DFT results

compound	symmetry	case	method	remark	volume [Å³/atom]	experiment
As3 B5 P1 Sb1	R3m	-	MACE-MPA-0 (machine-learned potential)	-	14.3	-
Al1 Cd1 Cu3 Mg1	P6_3mc	-	DFT (r2SCAN)	-	14.6	-
PuGe3	Pm-3m	-	OFR2	not the ground state	18.5	-
Cr2 Fe1 Na1 O8	C2/m	-	SevenNet-l3i5 (machine-learned potential)	-	14.3	-
IrIn6O12	R-3	+0.5% uniaxial strain along [0001]	DFT (PBEsol)	-	12.3	-
Pt3 Ti2	Cmcm	-	DFT (r2SCAN)	-	15.6	-
At2 Cl2 Cs2 Ge1	I4/mmm	-	DFT (PBEsol)	-	38.5	-
MgAu2In	Fm-3m	-	TM	-	18.2	-
orthorhombic BaSiO3	-	-1.2% biaxial strain in the (100) plane	rigid-ion Morse (force field)	-	16.2	-
C8H4N2S2	P2_1/c	at 2 GPa	rVV10	-	10.5	C8H4N2S2 (P21/c) at ambient pressure: volume 11.69 Å³/atom (153 K, diffraction)
Hf4 Mn1 Pd3	P4/mmm	-	hybrid DFT (HSE06)	-	17.6	-
TiAs2O6F2	P-3m1	-	r2SCAN+D3(BJ)	-	13.7	-